Calculations on NiMoTiHf in F-43m with DFT-HSE06 yield a volume of 15.6 Å3/atom.
Calculations on SnHgCu2S2Te2 in C2 with DFT-HSE06 yield a volume of 25.7 Å3/atom.
Calculations on KCsSe in P4/nmm with PET-OMAD-S (machine-learned potential) yield a volume of 38.3 Å3/atom.
With DFT-HSE06, we obtain for TaZrC in C2/m a volume of 15.3 Å3/atom.
With DFT-r2SCAN, we obtain for Sc3SeP2 in Immm a volume of 19.3 Å3/atom.
With DFT-r2SCAN, we obtain for TiZr5N6 in P-3m1 a volume of 11.6 Å3/atom.
With rVV10, we obtain for SnSTe in C2/m (-0.8% biaxial strain in the (100) plane) a volume of 29.2 Å3/atom.
Calculations on AlRu3Ti2 in P4/mmm with AM05 yield a volume of 13.8 Å3/atom.
Calculations on NiCo2Mo3 in P-6m2 with DFT-HSE06 (remark: doubtful) yield a volume of 13.6 Å3/atom.
Calculations on HfCo2Si2 in I4/mmm (-0.75% biaxial strain in the (100) plane) with DFT-PBEsol yield a volume of 12.9 Å3/atom.
With DFT-r2SCAN, we obtain for Au3BaSi in I4mm a volume of 22.6 Å3/atom.
With DFT-PBEsol, we obtain for AuCaAs in P-62m a volume of 20.4 Å3/atom.
With rVV10, we obtain for Sr2CdI6 in C2/m a volume of 42.3 Å3/atom.
Calculations on silicon phosphide in R-3m (at 3 GPa) with optPBE-vdW yield a volume of 19.7 Å3/atom. In experiments on SiP (Cmc21) at ambient pressure, the volume is 20.64 Å³/atom (293 K, diffraction).
Calculations on Ge9Sn5 in R3m with DFT-r2SCAN yield a volume of 27.1 Å3/atom.
With WC, we obtain for B2NP in R3m (+3% biaxial strain in the (10-10) plane) a volume of 9.3 Å3/atom.